Computed values

Task: estimate the PBEsol result for alpha-BaZn2As2.
Answer: average volume per atom 22.4 Å³ per atom
As measured, BaZn2As2 (Pnma) has a volume of 23.19 Å³/atom (diffraction).

Task: estimate the PBE result for K2SiO3 (P2_1/c) (remark: it relaxed far from the starting structure).
Answer: average volume per atom 17.7 Å³ per atom
In the lab, K2SiO3 (P21/c) shows a volume of 16.80 Å³/atom (diffraction).

Q: What does rev-vdW-DF2 give for A15 Nb3Ge?
A: The average volume per atom is 16.9 Å³ per atom.
Experimentally, it has a volume of 17.25 Å³/atom (diffraction).

Task: estimate the RPBE result for Tl4PbTe3 (I4/mcm).
Answer: average volume per atom 36.5 Å³ per atom
When it is measured, the volume is 31.96 Å³/atom (diffraction).